DFT results

NbIBr3 (space group Immm); r²SCAN+rVV10; mass density: 4.93 g/cm3; energy relative to competing phases: 4 meV/atom; E_coh per atom: 3.48 eV per atom
AgCuZnSnTe4 (space group No. 82); r²SCANh; theoretical minimum direct band gap: 0.48 eV; mass density: 5.94 g/cm3
barium lutetium oxide (Ba3Lu2O6) (space group No. 139); HSE06 hybrid DFT; net magnetic moment μ: 0.00 μB per atom
Ti-Nb-Rh compound Ti6NbRh5 (space group No. 71); r2SCAN meta-GGA; mass density: 8.26 g/cm3; energy relative to competing phases: -17 meV/atom; E_coh per atom: 5.86 eV per atom; DOS at EF: 0.59 per eV per atom
Ti-Pd compound Ti5Pd (space group No. 65); r2SCAN meta-GGA; mass density: 5.76 g/cm3; energy relative to competing phases: 48 meV/atom; E_coh per atom: 4.77 eV per atom; DOS at EF: 0.94 per eV per atom
copper silicide (Cu8Si) (space group No. 139), Cl_{i} defect; r2SCAN meta-GGA (remark: with the framework broken); binding energy of a single interstitial Cl atom: -3.53 eV
Pt-Ag compound Pt2Ag3 (space group No. 166); r2SCAN meta-GGA; ΔEf: -0.07 eV per atom
gallium aluminum phosphide (GaAl3P4) (space group No. 215); r2SCAN meta-GGA; net magnetic moment μ: 0.00 μB per atom
RuMo7(P2O7)8 (space group No. 2); r²SCAN+U; bulk modulus B0: 63 GPa
La2Ni4GeP3 (space group P4mm), (102) surface, no spin; r2SCAN meta-GGA; surface energy per unit area: 1.06 J/m^2
MgNiIr (space group Imma), (101) surface; RPBE; hydrogen adsorption energy calculated with the RPBE functional: -0.41 eV; sulfur adsorption energy calculated with the RPBE functional: -1.293 eV; RPBE adsorption energy difference E_ads(H) − E_ads(S): 0.88 eV
calcium magnesium titanium oxide (CaMgTi2O6) (space group No. 146); r²SCAN+U; mass density: 3.83 g/cm3; energy relative to competing phases: 32 meV/atom
LaPO4 (space group P21/c); an estimate of Ce³⁺'s light (PBEsol ΔSCF and a learned potential's force constants); predicted Stokes shift ΔS of the Ce³⁺ activator: 0.80 eV; estimated bandwidth of each component of the Ce³⁺ emission doublet at 300 K: 349 meV
Ni2ZnGe2 (space group P-3m1); r2SCAN meta-GGA; volume: 13.7 Å^3/atom
strontium zinc oxide (Sr2Zn3O5) (space group No. 38); r2SCAN meta-GGA; volume: 14.5 Å^3/atom
strontium gallium oxide (SrGa4O7) (space group No. 15); r2SCAN meta-GGA; volume: 14.2 Å^3/atom; vs experiment: volume = 14.11 Å³/atom (diffraction)
MnCo2Sn3 (space group Cmmm); r2SCAN meta-GGA; max. atomic moment: 3.32 μ_B; saturation magnetic polarisation Js: 0.00 T; Fermi-level spin polarization magnitude: 0.00 %; energy by which FM order is favored over the best competing order: -10 meV per magnetic atom
Sc2AsS (space group No. 166), (10-14) surface; DFT-LDA; surface energy per unit area: 0.79 J/m^2
Zr3SiC (space group No. 63), (130) surface; r2SCAN meta-GGA; E_ads(H) from r2SCAN: -1.53 eV
In5As3S3 (space group No. 8), (101) surface; r²SCAN+rVV10; surface energy per unit area: 0.67 J/m^2
Sc4GaTe (space group Pnma); r²SCAN+rVV10 (remark: the magnetic order is undecided); net magnetic moment μ: 0.09 μB per atom
K2ZnSe2 (space group Ibam); r2SCAN meta-GGA; mass density: 3.41 g/cm3; energy relative to competing phases: -48 meV/atom; E_coh per atom: 2.88 eV per atom
half-Heusler ZrIrAs; DD-r²SCANH with spin-orbit coupling; lowest direct band-to-band transition energy minus band gap in DD-r2SCANH: 0.00 eV
TiNb4C4 (space group C2/m); r2SCAN meta-GGA; volume: 12.1 Å^3/atom
BaW2O6 (space group Cmcm); HSE06 hybrid DFT; mass density: 7.95 g/cm3; energy relative to competing phases: 80 meV/atom
wurtzite InSb (space group P63mc), Ca on In's site; the study of a defect (r²SCAN+rVV10, against HSE06's band edges); formation energy of the defect with the Fermi level at mid-gap, under growth conditions that favour it: 1.54 eV
Mg2SeS (space group No. 166); HSEsol; net magnetic moment μ: 0.00 μB per atom
Ni-Cu-Zn compound NiCu2Zn (space group No. 123), (111) surface, no spin; r2SCAN meta-GGA; surface energy per unit area: 1.65 J/m^2
In-Sn-Bi compound In5Sn2Bi5 (space group No. 12), (112) surface; RPBE (remark: perhaps lowered by a distortion); surface energy per unit area: 0.18 J/m^2
ScGa2 (space group Cmmm); r2SCAN meta-GGA; volume: 17.7 Å^3/atom; vs experiment: ScGa2 (Imma): volume = 18.06 Å³/atom (diffraction)
Co-Pt compound Co4Pt (space group No. 87), (100) surface; r²SCAN+rVV10; surface energy per unit area: 2.66 J/m^2
Ag2CdSiTeSe3 (space group No. 8), Ga_{i} defect; r²SCAN+rVV10, against HSE06's band edges; depth of the defect's deepest level from the nearer band edge: 0.09 eV